Calculated properties

* monoclinic CaSnC4N4S4 in No. 5: DSH calculated lowest direct band-gap energy E_dir 4.696 eV
* LiAg2Sc3O6 in C2/m: AM05 calculated lowest direct band-gap energy E_dir 2.710 eV
* trigonal Hf3Zr2S6Se4 in No. 156: HISS calculated lowest direct band-gap energy E_dir 1.833 eV
* monoclinic BaGeAs2O8 in No. 12, -3% equibiaxial strain in (001): evGW@r²SCAN calculated lowest direct band-gap energy E_dir 6.932 eV
* tetragonal In4Sn2TeS in No. 82, using the Ga4Sn2TeS cell parameters: hybrid DFT (HSE06) calculated lowest direct band-gap energy E_dir 1.063 eV
* orthorhombic ZrHfGe2O8 in No. 71, P = 5 GPa: DFT-PBEsol calculated lowest direct band-gap energy E_dir 1.561 eV
* Pb3SnSe4 in R-3m, -2% biaxial strain in the (0001) plane: HISS calculated lowest direct band-gap energy E_dir 0.435 eV, E(ε) − E(0) 6.179 meV per atom, avg. in-plane stress (+ = tension) -1.927 GPa
* trigonal Zn2SeTe in No. 156: DD-RSH-CAM calculated lowest direct band-gap energy E_dir 1.683 eV; vs experimental value: ZnSe0.5Te0.5 (alloy, F-43m): band gap = 2.3 eV
* trigonal Hf2CN4 in No. 164, uniaxial strain ε = +2% along [0001]: hybrid DFT (HSE06) calculated lowest direct band-gap energy E_dir 3.947 eV, E(ε) − E(0) 4.249 meV per atom, uniaxial stress (tension positive) 5.796 GPa
* cubic CaMgSi in No. 216: DFT (r2SCAN) calculated lowest direct band-gap energy E_dir 1.420 eV; vs experimental value: CaMgSi (Pnma): band gap = 0.26 eV (photoemission)
* SrV2PdSe8 in P-3: hybrid DFT (HSE06) calculated lowest direct band-gap energy E_dir 0.928 eV, hole conductivity effective mass (directional harmonic mean) 0.802 m0
* trigonal CaAl2C2 in No. 164: optPBE-vdW calculated lowest direct band-gap energy E_dir 1.951 eV
* tetragonal Zn2GeSiN4 in No. 121, uniaxial strain ε = -1% along [001]: evGW0@r²SCAN calculated lowest direct band-gap energy E_dir 3.641 eV
* trigonal Zn8SeTe7 in No. 156: TASK calculated lowest direct band-gap energy E_dir 1.944 eV
* tetragonal SiC in No. 136: hybrid DFT (HSE06) calculated lowest direct band-gap energy E_dir 3.862 eV; vs experimental value: SiC (cubic, F-43m): smallest direct gap = 6.0 eV (300 K)
* tetragonal Ga2AlP3 in No. 119, P = 3 GPa: M08-HX calculated lowest direct band-gap energy E_dir 4.516 eV
* β-BeO, P = 10 GPa: hybrid DFT (HSE06) calculated lowest direct band-gap energy E_dir 9.517 eV; vs experimental value: BeO (P63mc) at ambient pressure: band gap = 10.6 eV
* trigonal CaCdO2 in No. 152, using the SrCdO2 cell parameters: SCAN+rVV10 calculated lowest direct band-gap energy E_dir 1.687 eV; vs experimental value: unstrained Cd0.5Ca0.5O (alloy, Fm-3m): optical gap = 2.83 eV
* InGaAlN3 in P3m1, +2% uniaxial strain along [0001], other dimensions held: hybrid DFT (HSE06) calculated lowest direct band-gap energy E_dir 1.765 eV
* rhombohedral MgZnSSe in No. 160, -1.5% equibiaxial strain in (10-10): HSEsol calculated lowest direct band-gap energy E_dir 2.594 eV
* rhombohedral Ca2AsPS6 in No. 146, -0.5% equibiaxial strain in (0001): vdW-DF3-opt2 calculated lowest direct band-gap energy E_dir 2.221 eV
* hexagonal NaGaGe in No. 194, using the NaGaSi cell parameters: hybrid DFT (HSE06) calculated lowest direct band-gap energy E_dir 0.994 eV
* monoclinic CdN6 in No. 5: hybrid DFT (HSE06) calculated lowest direct band-gap energy E_dir 4.158 eV
* rhombohedral In3Al2Sb5 in No. 160: hybrid DFT (HSE06) calculated lowest direct band-gap energy E_dir 0.868 eV
* tetragonal TlHSe in No. 107, using the CsHSe cell parameters: HSEsol calculated lowest direct band-gap energy E_dir 2.522 eV
* rhombohedral CdInPSe in No. 160: SCAN0 calculated lowest direct band-gap energy E_dir 2.134 eV
* monoclinic SnGe3SeTe3 in No. 6, -1% equibiaxial strain in (001): hybrid DFT (HSE06) calculated lowest direct band-gap energy E_dir 0.831 eV
* Cd3ZnSe3Te in Pm: LC-ωPBE calculated lowest direct band-gap energy E_dir 6.200 eV
* rhombohedral PbZn4S2Se3 in No. 160, using the HgZn4S2Se3 cell parameters: hybrid DFT (HSE06) calculated lowest direct band-gap energy E_dir 2.059 eV
* rhombohedral Cd2Zn3S2Te3 in No. 160, P = 1.5 GPa: hybrid DFT (HSE06) calculated lowest direct band-gap energy E_dir 0.958 eV
* β-SrCN2 in R-3m, at 6 GPa: rev-vdW-DF2 calculated lowest direct band-gap energy E_dir 4.194 eV
* BeCN2 in I-4m2, +3% biaxial strain in the (001) plane: DD-r²SCANH calculated lowest direct band-gap energy E_dir 6.668 eV